KNaCu2Br4 in I222 by r2SCAN (remark: without LO-TO splitting) -> ω_max(Γ) 297 cm⁻¹
BiCd2Ca2K4Sb3 in Fmm2 by LDA (remark: doubtful) -> harmonic mean of the directional hole effective masses 0.609 m_0
AlGa2NP2 in Imm2, (001) in-plane biaxial strain of -2% by r2SCAN -> computed direct band gap 0.532 eV
Hg2SnSiBi4 in I-4 by WC -> DOS near EF (about ±0.2 eV) 0.185 states/eV per atom
AlSc2GaN4 in Cm by PBEsol -> mean high-frequency relative permittivity 8.685, orientationally averaged refractive index in the long-wavelength limit 2.947
CdZn3Be2Te6 in P1 by r2SCAN -> longitudinal sound speed in the polycrystalline material 3.958 km s⁻¹, polycrystalline transverse sound velocity 2.207 km s⁻¹, Debye temperature from elastic constants 242.7 K
Pb5SnS6 in P-31m by HSE06 -> computed band gap Eg 0.00 eV
pyrochlore Lu2Zr2O7 in Fd-3m by PBE0 -> computed band gap Eg 4.74 eV
BiLaNa2TeS3 in Pm, [001] axis strained uniaxially by -0.5% by HSE06 -> computed band gap Eg 2.46 eV
AgPtSc2 in P4/mmm by LDA -> mean Fermi speed 4.856 10⁵ m/s
BaSrCa2Zn2Te6 in Amm2 by HISS -> harmonic mean of the directional hole effective masses 0.398 m_0, largest normal-mode wavenumber at the simulation cell's Brillouin-zone center 203.4 cm⁻¹, alloy formation enthalpy from the Cmcm parent compounds BaCaZnTe3 and SrCaZnTe3 2.310 meV/atom
Au3Rb2KCs3Cl3 in Cm by r2SCAN (remark: without LO-TO splitting) -> ω_max(Γ) 120 cm⁻¹
MgCaO2 in R-3m, -2.4% biaxial strain in the (0001) plane, other dimensions held by r2SCAN+D3(BJ) -> E_strained − E_unstrained 14.60 meV/atom, average in-plane stress (σxx + σyy)/2 (tensile > 0) -9.050 GPa
Ga2NaKSi2 in P4mm by LDA -> computed band gap Eg 0.00 eV
SnAu2Ag2 in Cm by HSE06 -> DOS near EF (about ±0.4 eV) 0.236 states/eV per atom, largest normal-mode wavenumber at the simulation cell's Brillouin-zone center 131.4 cm⁻¹, alloy formation enthalpy from the I4/m parent compounds Ag4Sn and Au4Sn -36.55 meV/atom
NiLaSi in I41md by PBEsol -> formation energy from the elements -0.73 eV/atom
RbCsS in P42/mmc by PBEsol+D3 -> harmonic mean of the directional hole effective masses 1.764 m_0
VHf3N4 in Pmmm, with the lattice vectors of Hf3TiN4 by HSE06 -> DOS near EF (about ±0.2 eV) 0.179 states/eV per atom, near-EF spin polarization -14.59 %, maximum spin magnetic moment on a single atom 2.092 μ_B
kesterite-type SnZnCu2S4, [001] axis strained uniaxially by +1% by HSE12s -> cell volume per atom 20.4 Å³/atom [experiment: unstrained SnZnCu2S4 (I-4): volume = 20.02 Å³/atom (293 K, diffraction)]
CrMo3Zr2 in R-3m by MACE-MPA-0 (machine-learned potential) -> cell volume per atom 17.5 Å³/atom
AgK3O2 in Ibam by r2SCAN -> lowest q = 0 optical phonon frequency ν_opt (minus sign if imaginary) 62.68 cm⁻¹
AgInTe2 in I-42d by r2SCAN -> formation energy from the elements -0.38 eV/atom [experiment: formation enthalpy = -123 kJ/mol, or -0.3187 eV/atom]
SnNiGe in F-43m by HISS (remark: doubtful) -> DOS near EF (about ±0.4 eV) 0.239 states/eV per atom
Ti6Ga2BC in C2/m by HSE06 -> longitudinal sound speed in the polycrystalline material 7.635 km s⁻¹, polycrystalline transverse sound velocity 4.676 km s⁻¹, Debye temperature from elastic constants 633.3 K
Ag2ScSr in P4/mmm by r2SCAN -> phonon contribution to the basal-plane electrical resistivity at 300 K 21.34 micro-ohm cm, 300 K lattice-scattering resistivity along c 31.02 micro-ohm cm, dimensionless electron–phonon coupling λel-ph 0.426, electron mean free path at 300 K 5.251 nm
Cu4Ni in I4/m, (001) in-plane biaxial strain of -1.2% by HSE03 -> cell volume per atom 11.5 Å³/atom
Mg6GaAl in P4/mmm by r2SCAN -> formation energy from the elements -0.03 eV/atom
AlGaInP2As in Cm by LDA (remark: doubtful: it includes the strain energy of another functional's geometry) -> alloy formation enthalpy from the Cm parent compounds Ga2AlP2As and In2AlP2As 7.854 meV/atom
Bi2O2S in P-3m1, (0001) in-plane biaxial strain of +2% by AM05 (remark: without LO-TO splitting) -> ω_max(Γ) 389 cm⁻¹
SnIn2STe2 in P3m1 by HSE06 -> lowest q = 0 optical phonon frequency ν_opt (minus sign if imaginary) 38.95 cm⁻¹
Be2SSe in P-4m2 by HSE12s -> computed direct band gap 3.621 eV
TaScBa2O6 in P4/mmm by LAK (remark: doubtful) -> harmonic mean of the directional hole effective masses 0.891 m_0